DFT results

[DFT (r2SCAN)] orthorhombic ScRuRhGa intermetallic (space group Pmmm, #47): volume = 14.7 Å³/atom
[DFT (r2SCAN)] orthorhombic Cs2ZnN12 (space group Pca21, #29): volume = 18.4 Å³/atom; vs experiment: volume = 18.31 Å³/atom (diffraction)